Formula; Symmetry; System; Method; Remark; Result; observed
Li3FeN2; C2/c, monoclinic; -; PBEsol; -; "D(E) averaged from about 0.4 eV below to about 0.4 eV above EF 0.367 states/eV per atom; spin polarisation near the Fermi level -34.02 %; max. atomic spin moment ms 0.728 μ_B"; -
La5Sn3; P63/mcm; neutral H interstitial, 32-atom cell; LDA; -; D(E) averaged from about 0.4 eV below to about 0.4 eV above EF 0.949 states/eV per atom; -
GaAl2PAs2; P3m1; neutral As vacancy (next to 4 Al), 24-atom cell; PBEsol; doubtful: the moment doesn't fit the electron count, so bands are partly filled on this k-mesh; "net spin magnetisation per cell 0.702 μ_B; max. atomic spin moment ms 0.039 μ_B"; -
ordered ZnSe0.25Te0.75; Amm2, orthorhombic; V_Te^× (site 2 of 2), supercell of 32 atoms; HSE06@PBE; -; "calculated largest energy gap near the Fermi level 1.501 eV; calculated HOMO-LUMO energy gap ΔEHL 1.501 eV"; -
GeSi4C; Imm2, orthorhombic; V_Si^× (site 1 of 4), 30-site supercell, all Δμ = 0 relative to the elemental phases; PBE; -; E_f 1.29 eV; -
VNbS4; P-6m2; -; PBEsol; -; "D(E) averaged from about 0.4 eV below to about 0.4 eV above EF 0.597 states/eV per atom; spin polarisation near the Fermi level -11.16 %; max. atomic spin moment ms 0.663 μ_B"; -
NaBiS2; Fdd2, orthorhombic; -; r2SCAN; doubtful: it includes the strain energy of another functional's geometry; E_form -0.87 eV/atom; -
MoSTe; P3m1, trigonal; V_S^× (site 1 of 4), supercell of 36 atoms; PBE+D3(BJ); -; "mean radial displacement of the defect's first coordination shell (positive outward) 0.042 Å; maximum host-atom displacement Δr_max 0.130 Å"; -
alpha′-Ga2S3; Cc, monoclinic; -; PBE+D3(BJ); -; E_form -0.83 eV/atom; formation enthalpy = -122.8 kcal/mol (298 K)
AgTlSe; Pnma, orthorhombic; -; PET-MAD-S 1.6 (machine-learned potential); -; E_form -0.33 eV/atom; formation enthalpy = -74.3 kJ/mol (298 K, EMF)
LaCu2Si2; I4/mmm; Zn substituting for Cu, 1 in 10; PBE; -; D(E) averaged from about 0.4 eV below to about 0.4 eV above EF 0.249 states/eV per atom; -
ordered LiTa0.5Nb0.5O3; C2, monoclinic; -; r2SCAN; doubtful: it includes the strain energy of another functional's geometry; E_form -2.85 eV/atom; -
WAlAs; I4mm, tetragonal; (110) facet, 4.6 Å thick film; PET-OMat-S (machine-learned potential); -; surface energy σ 1.41 J/m2; -
wurtzite HgTe; P63mc; (11-20) surface, 9.2 Å film; PBEsol; -; E_vac − E_CBM 4.17 eV; HgTe (F-43m): electron affinity = 5.5 eV
WO3; P-421m, tetragonal; vanadium atom occupying a W lattice site, substituted fraction x = 1/8; PBE; doubtful; substitution energy E_sub 1.78 eV; -
fcc Co; -; (111) facet, 18.3 Å thick film; MEAM (force field); -; surface energy σ 2.09 J/m2; Co (Fm-3m): mean surface energy = 2.282 J/m² (high temperature, near melting point)
GaAl2N3; P3m1, trigonal; (11-20) facet, 7.8 Å thick film; PBEsol; -; E_vac − E_CBM 3.58 eV; -
ordered Ta0.5Nb0.5Sb; Imm2, orthorhombic; (010) facet, 5.6 Å thick film; PBE; -; "nearest-neighbor distance averaged over all atoms 2.817 Å; extent of the slab's atomic coordinates along the surface normal 4.869 Å; smallest interatomic separation 2.699 Å"; -
ordered FeCo2In0.5Al0.5; R-3m, rhombohedral; Cr_Fe, 12.5% Cr doping; PBEsol; -; "net spin magnetisation per cell 38.15 μ_B; max. atomic spin moment ms 2.738 μ_B"; -
TiZr2SnS8; C2/m; -; PBEsol; -; ΔE_mix vs. R-3m TiSn3S8 and R-3m TiZr3S8 34.09 meV per atom; -
alpha-quartz GeO2; -; (0001) facet, 7.7 Å thick film; optB88-vdW; -; surface energy σ 1.20 J/m2; -
Mg3CdH5F3; Amm2, orthorhombic; -; PBEsol; -; average distance d_avg from H to the 3 nearest atoms 1.971 Å; -
NbZrS2Te2; P2/m; -; LDA; -; D(E) averaged from about 0.2 eV below to about 0.2 eV above EF 0.550 states/eV per atom; -
GaAlN2; P3m1; -; PET-OMAD-S (machine-learned potential); -; volume 10.9 Å³/atom; -